Computed values

- CoNi2Al3 (space group P21/m, No. 11): PBEsol density of states within about 0.4 eV of the Fermi level 0.537 states/eV per atom
- GeSi3 (space group P-4m2, No. 115): PBEsol bulk modulus 88 GPa
- BaRu2Bi2 (space group I4/mmm, No. 139): LDA calculated band gap 0.00 eV
- TeSe2 (space group P43212, No. 96), +2% biaxial strain in the (110) plane: PBEsol calculated band gap 0.55 eV
- KBr (space group P63/mmc): PBEsol (remark: without LO-TO splitting) top optical phonon 129 cm-1; vs measured: KBr (Fm-3m): highest zone-centre phonon 115 cm⁻¹ (film, far-infrared transmission)
- Si2N2O (space group Cmc21), -3.6% biaxial strain in the (010) plane: PBEsol lowest optical phonon at the zone centre (negative if imaginary) 200.5 cm⁻¹
- TaPbS2 (space group P63/mmc): PET-MAD-S 1.6 (machine-learned potential) lowest optical phonon at the zone centre (negative if imaginary) 11.41 cm⁻¹
- Cd2AsCl (space group P3m1), -1.2% biaxial strain in the (0001) plane: PBE lattice constant a 4.454 Å, lattice constant c 7.139 Å, density 4.538 g/cm³, mean distance to the nearest neighbour 2.637 Å, shortest distance from Cd to its first shell of neighbours 2.569 Å, longest distance from Cd to its first shell of neighbours 2.824 Å
- GaAl2B3N6 (space group Cm, No. 8), +1.5% uniaxial strain along [010]: vdW-DF-C09 (remark: doubtful) hole mass (harmonic mean over directions) 0.794 m_e
- ZrSnS2Se2 (space group C2, No. 5), +3% uniaxial strain along [010], other dimensions held: PET-OMat-S (machine-learned potential) energy relative to the unstrained cell 1.980 meV/atom, uniaxial stress, positive in tension 0.643 GPa
- ZrMoS5 (space group Pm, No. 6), at 2 GPa: GFN1-xTB (tight binding) volume 22.2 Å³/atom
- Zn2GeSiN4 (space group Pc), +2.25% biaxial strain in the (001) plane: PBE+D3 mean electron mass 0.25 m_e
- In5Bi3 (space group I4/mcm, No. 140), -3% uniaxial strain along [110]: optB88-vdW density of states within about 0.4 eV of the Fermi level 0.482 states/eV per atom
- Fe2CoNi (space group I-4m2): PBE (remark: doubtful: it includes the strain energy of another functional's geometry) energy of formation 0.02 eV/atom
- strontium gallate (space group Cc, No. 9): PBE mean electron mass 0.36 m_e
- antiperovskite Sc3InN (space group Pm-3m, No. 221): WC volume 17.2 Å³/atom; vs measured: volume 17.60 Å³/atom (diffraction)